First-principles data

## O6PaRa2Y [No. 87]
HSE06 results
calculated smallest direct gap: 5.60 eV
mass density: 8.40 g/cc

## RaBaZr2O6 [P4/mmm]
HSE06 results
calculated smallest direct gap: 4.91 eV

## Cd2Fe2Mn5S10 [No. 1]
r2SCAN+rVV10 results
maximum local moment m_max: 4.10 μ_B
volume magnetization μ_0M: 0.00 T
energy gain of the FM state over the most stable alternative spin configuration: -296 meV per magnetic atom

## LaSc3 [No. 194]
PBE results
mass density: 4.09 g/cc
ΔE vs. competing phases: 67 meV per atom
atomisation energy per atom: 4.08 eV/atom
N(E_F): 2.16 per eV per atom

## BBiHf [No. 164]
r2SCAN+rVV10 results
ΔH_f: -0.61 eV/atom

## Cl3ScZr2 [No. 12]
r2SCAN+D4 results
net magnetization: 0.00 μ_B/atom

## Co2Mn3Si3 [No. 193]
r2SCAN results
maximum local moment m_max: 3.18 μ_B
volume magnetization μ_0M: 1.27 T
absolute value of the spin polarization at E_F: 14 %
energy gain of the FM state over the most stable alternative spin configuration: 47 meV per magnetic atom

## cubic CsSrCl3 [Pm-3m]
r2SCAN+rVV10 results
ΔH_f: -2.68 eV/atom

## Cs4Cu3O12Se4 [No. 2]
r2SCAN+rVV10 results
remark: the magnetic order is undecided
maximum local moment m_max: 0.62 μ_B
volume magnetization μ_0M: 0.02 T
energy gain of the FM state over the most stable alternative spin configuration: 0.0 meV per magnetic atom

## BaI2 [Fm-3m]
r2SCANh results
volume per atom: 48.0 Å^3/atom
experiment: BaI2 (Pnma): volume 42.18 Å³/atom (diffraction)

## Na2Pt3Tl2 [No. 191]
r2SCAN results
ΔH_f: -0.19 eV/atom

## Mn2O6TiV [No. 7]
r2SCAN results
ΔH_f: -2.56 eV/atom

## Cl4CsHgLi [No. 82]
HSEsol results
calculated smallest direct gap: 4.69 eV
mass density: 3.44 g/cc
ΔE vs. competing phases: 20 meV per atom

## MgO6Sr2Te [No. 12]
r2SCAN results
net magnetization: 0.00 μ_B/atom

## Li3ZnAlS4 [P21]
r2SCANh results
volume per atom: 18.5 Å^3/atom

## EuNi2P4 [Fddd]
r2SCAN+rVV10 results
volume per atom: 16.2 Å^3/atom